compound; symmetry; theory; result; experiment
orthorhombic Zr5NbRu6; No. 71; r2SCAN; "Zr-4d N(E_F) per eV per Zr atom 0.28; Nb-4d N(E_F) per eV per Nb atom 0.62; Ru-4d N(E_F) per eV per Ru atom 0.41"; -
orthorhombic RbBeTiS3; No. 63; r2SCAN; cell volume per atom 21.3 Å³ per atom; -
orthorhombic CuAlTeSe; No. 24; r2SCAN; "DOS-weighted average of E − E_VBM over occupied Te 5p states -3.15 eV; per-atom electron population of the occupied Se(4p) states 4.7; DOS-weighted average of E − E_VBM over occupied Se 4p states -3.87 eV"; -
C6H12N4OS; P-1; r2SCAN+rVV10; "elastic stiffness constant C44 8.0 GPa; elastic stiffness constant C55 15.2 GPa; elastic stiffness constant C66 11.5 GPa; elastic stiffness constant C14 6.2 GPa; elastic stiffness constant C15 -8.4 GPa; elastic stiffness constant C16 -8.0 GPa"; -
triclinic Sc3MgZr4; No. 2; r2SCAN; "Sc-3d N(E_F) per eV per Sc atom 1.18; Zr-4d N(E_F) per eV per Zr atom 0.87"; -
orthorhombic VPt2; No. 63; r2SCAN; cell volume per atom 14.6 Å³ per atom; VPt2 (Immm): volume = 14.39 Å³/atom (diffraction)
ScCu2Zn10; Fmmm; r2SCAN; "⟨V_Bader⟩(Sc) 12.3 Å³; ⟨V_Bader⟩(Cu) 13.2 Å³; ⟨V_Bader⟩(Zn) 14.6 Å³"; -
monoclinic K2SrP2O6; No. 12; r2SCAN; "avg. Bader charge (K) 0.87 e; avg. Bader charge (Sr) 1.69 e; avg. Bader charge (P) 3.03 e; avg. Bader charge (O) -1.58 e"; -